- BaPbTi$_2$O$_6$ (Amm2), under 10 GPa: PBEsol calculated direct band gap 2.001 eV
- CrS (P63/mmc): LDA (remark: not the ground state; doubtful: it relaxed to a cell whose proportions differ from the given one's by over 8%) atomic volume 12 Å^3/atom [experimental value: volume 14.81 Å³/atom (diffraction)]
- Pb8Se5STe2 (F222): HSE06 calculated bandgap energy 0.7 eV
- TaAu$_3$ (Pmmn): r²SCAN+rVV10 atomic volume 17 Å^3/atom
- Cs$_3$YF$_6$ (Fm$\bar{3}$m): HSE06 calculated direct band gap 7.910 eV
- CaMg$_5$Se$_6$ (C2/m), +1.6% (100) biaxial strain: r²SCAN-L electron band mass 0.37 mₑ
- YVNi$_4$ (F$\bar{4}$3m): rMS-RPBEl (remark: not the ground state) atomic volume 14 Å^3/atom
- BaCdPCl (R3m): LDA (remark: doubtful: it includes the strain energy of another functional's geometry) heat of formation -1.2 eV atom⁻¹
- ScPtAu2 (P4/mmm): SevenNet-0 (machine-learned potential) bulk modulus K 143 GPa
- Heusler NbCo2Al (Fm-3m), at 8 GPa: LDA net magnetization 0.4 μB/atom [experimental value: NbCo2Al (Fm-3m) at ambient pressure: saturation moment per atom 0.3375 μB]
- Mn$_2$GeSe$_4$ (I$\bar{4}$2m), -2.4% strain along [001], no Poisson relaxation: LDA net magnetization 0.0 μB/atom
- epsilon-W$_2$C, (11$\bar{2}$0) biaxial strain, ε$_∥$ = +2%, ε$_⊥$ = 0: PBEsol DOS near E$_F$ (about ±0.2 eV) 0.604 states/eV per atom, strain energy E$_s$ 23.54 meV per atom, average in-plane stress (σ$_{xx}$ + σ$_{yy}$)/2 (tensile > 0) 15.10 GPa
- Y$_3$Au$_2$Cd$_3$ (P$\bar{6}$2m): r2SCAN ρ 8.618 g/cm3, avg. NN distance r$_{NN}$ 2.987 Å, lattice parameter a 7.731 Å, unit-cell edge length c 3.714 Å, mean Cd-site bond distance (CN = 12) 3.308 Å
- Mg$_2$HgZnS$_4$ (R3m): PBEsol bulk modulus K 62 GPa
- Ag3VF7 (Cm), on the lattice of Ag3MnF7: r2SCAN net magnetization 0.1 μB/atom
- ScRhNiSn (I$\bar{4}$m2), fixed ScRhPtSn cell: r2SCAN (remark: doubtful: the average over energy may be far from the value at the Fermi level itself, and can even change the other way) DOS near E$_F$ (about ±0.2 eV) 0.622 states/eV per atom